Simulation summary

Within MACE-MPA-0 (machine-learned potential), YNiPtB₂C (space group #67) (1 + 1 superlattice) is found to have a volume per atom of 11.9 Å^3/atom. Within HISS, LaCuHg₂ (space group #63) is found to have a volume per atom of 23.9 Å^3/atom. In experiments on BaO2 (I4/mmm), the volume is 16.33 Å³/atom (diffraction). Within AM05, CaC2-type BaO₂ is found to have a volume per atom of 16.6 Å^3/atom. Within DFT (r2SCAN), SrNiCu₂ (space group #160) is found to have a volume per atom of 19.1 Å^3/atom. Within DFT (r2SCAN), ZrNbC (space group #156) (3 + 3 superlattice) is found to have a volume per atom of 15.6 Å^3/atom. beta-V2N (space group P-31m) was studied in PET-OMat-S (machine-learned potential), where its volume per atom equals 10.6 Å^3/atom. Experiment gives Ti2Cu3 (P4/nmm) a volume of 13.67 Å³/atom (diffraction). Within SevenNet-0 (machine-learned potential), Ti₂Cu₃ (space group #129) is found to have a volume per atom of 13.8 Å^3/atom. In the lab, AgGaS2 (I-42d) shows a volume of 21.15 Å³/atom (diffraction). Within optPBE-vdW, AgGaS₂ (space group #115) is found to have a volume per atom of 22.3 Å^3/atom. Cr₃Fe₃N₂ (space group #150) (1 + 1 superlattice) was studied in MACE-MPA-0 (machine-learned potential), where its volume per atom equals 9.6 Å^3/atom. Within PET-OMAD-S (machine-learned potential), RbScSeS (space group Pm) (1 + 1 superlattice) is found to have a volume per atom of 25.1 Å^3/atom. Within DFT (r2SCAN), MoFeIr₂ (space group #123) is found to have a volume per atom of 13.5 Å^3/atom. Hf₂CuPd (space group #11) (4 + 4 superlattice) was studied in hybrid DFT (HSE06), where its volume per atom equals 17.7 Å^3/atom.